- Fe3Al2Si3 [P-1, triclinic], carbon-on-silicon substitution (7-fold site), 8.33% C: HSE12 theoretical widest DOS gap near the Fermi level EF 1.373 eV, theoretical HOMO-LUMO energy gap ΔEHL 1.373 eV; vs observed: undoped Fe3Al2Si3 (P-1): band gap = 0.18 eV (polycrystal, Arrhenius plot of resistivity)